[hybrid DFT (HSE06)] BeCd4S5 (I-4, no. 82): calculated bandgap energy = 2.60 eV
[hybrid DFT (HSE06)] InZnCsTe3 (C2/c, no. 15): calculated bandgap energy = 2.22 eV
[hybrid DFT (HSE06)] In2MgSiAs4 (I-4, no. 82): calculated bandgap energy = 1.16 eV
[DFT (r2SCAN)] AgGeSbSe3 (P31, no. 144): calculated bandgap energy = 0.88 eV
[hybrid DFT (HSE06)] TiRu2Ge (Fm-3m, no. 225): calculated bandgap energy = 0.68 eV
[DFT (r2SCAN)] YCaTe2 (P4/nmm, no. 129): calculated bandgap energy = 0.00 eV
[hybrid DFT (HSE06)] SrPtTeO6 (P312): calculated bandgap energy = 4.07 eV
[evGW0] cubic BP: calculated bandgap energy = 2.22 eV [expt.: band gap 2.1 eV]